DFT results

1. Ag₂In₃Sn₂ in C2/m, monoclinic: hybrid DFT (HSE06) theoretical band gap 0.00 eV
2. RuGaO₄, (001) slab, about 8 Å thick ({101} on the underlying tetragonal axes), with Se for the outermost O: DFT (PBEsol) theoretical band gap 0.00 eV
3. Mg₄CuZn, (100) slab, about 13 Å thick: hybrid DFT (HSE06) theoretical band gap 0.00 eV
4. perovskite YRuO₃: hybrid DFT (HSE06) (remark: doubtful) theoretical band gap 1.24 eV; vs experimental value: band gap = 0.07 eV (temperature dependence of resistivity)
5. SrLaZn₂Si₂ in P-3m1, trigonal, (11-20) surface plane, 10.5 Å film: r²SCAN+D4 theoretical band gap 0.00 eV
6. kaolinite (H₄Al₂Si₂O₉): HSE06+D3 theoretical band gap 7.09 eV
7. SrNiAl2 in R3m, (11-20) surface, 8.4 Å film: hybrid DFT (HSE06) theoretical band gap 0.00 eV
8. SrMgSn in Pnma, (010) surface, 9.7 Å film: hybrid DFT (HSE06) theoretical band gap 0.41 eV
9. SnBi2As in C2/m: DFT (PBEsol) theoretical band gap 0.00 eV
10. HfVGe in P4/nmm, tetragonal: r²SCAN+SOC theoretical band gap 0.00 eV
11. Th2Tl2Au2SeS5 in Amm2: PBE0 theoretical band gap 2.78 eV
12. RhIn₂ in Fm-3m, cubic, (1 1 1) surface plane, 3.6 Å film: HISS theoretical band gap 0.00 eV
13. Sr3AuIn3Ge2 in P-62m, (10-10) surface, 6.5 Å film: hybrid DFT (HSE06) theoretical band gap 0.00 eV
14. Ba₅Bi₂O₂ in C2/m, monoclinic: HSE12 theoretical band gap 1.61 eV
15. Sc3HfC2S2 in P3m1: HISS theoretical band gap 0.00 eV
16. Ti₄RuAg in P4/mmm, tetragonal, (1 1 0) surface plane, 6.4 Å film: HSEsol theoretical band gap 0.00 eV